At the PBE+rVV10L level, Ti2PtAl (#156) shows a volume of 16 Å³ per atom.

When Li2S (Fm-3m) is measured, the volume is 15.62 Å³/atom (diffraction). According to DFT (PBEsol), cubic Li2S (remark: doubtful) has a volume of 15 Å³ per atom.

At the DFT (PBE) level, GaBPSb (#156) (uniaxial strain ∥ [0001]: -4.5%) shows a volume of 19 Å³ per atom.

At the PET-OMAD-S (machine-learned potential) level, Pt5InP (P4/mmm) shows a volume of 16 Å³ per atom.

Experiment gives ScB2 (P6/mmm) a volume of 10.08 Å³/atom (diffraction). At the DFT (LDA) level, AlB2-type ScB2 (P6/mmm) shows a volume of 10 Å³ per atom.

At the PET-OMat-S (machine-learned potential) level, InSn3 (#139) shows a volume of 28 Å³ per atom.

Experimentally, NaF (Fm-3m) has a volume of 12.44 Å³/atom (303 K, diffraction). According to DFT (PBEsol), villiaumite (NaF) has a volume of 12 Å³ per atom.

According to DFT (PBE), Nb2MoRu (#123) has a volume of 16 Å³ per atom.

At the PBEsol+U level, Nowotny–Juza LiZnAs shows a volume of 17 Å³ per atom.

Experimentally, Au (Fm-3m) at ambient pressure has a volume of 16.88 Å³/atom (293 K, diffraction). At the DFT (PBEsol) level, Au (Fm-3m) (at 1.5 GPa) shows a volume of 17 Å³ per atom.

Measurements on unstrained ZrC (Fm-3m) find a volume of 12.98 Å³/atom (298 K, diffraction). According to DFT (PBEsol), rock-salt ZrC (#225) (+0.75% equibiaxial strain in (001)) has a volume of 13 Å³ per atom.

In the lab, ZnTe (F-43m) shows a volume of 28.22 Å³/atom (diffraction). At the DFT (PBEsol) level, ZnTe shows a volume of 28 Å³ per atom.

At the DFT (PBE) level, Ge3C (#115) shows a volume of 18 Å³ per atom.

At the DFT (PBEsol) level, MoRuSi (#216) shows a volume of 16 Å³ per atom.

At the SevenNet-l3i5 (machine-learned potential) level, ordered Mg0.5Hg0.5S (#115) (+1% equibiaxial strain in (001)) shows a volume of 25 Å³ per atom.

Experiment gives Pt (Fm-3m) a volume of 15.08 Å³/atom (diffraction). According to DFT (r2SCAN), Pt has a volume of 15 Å³ per atom.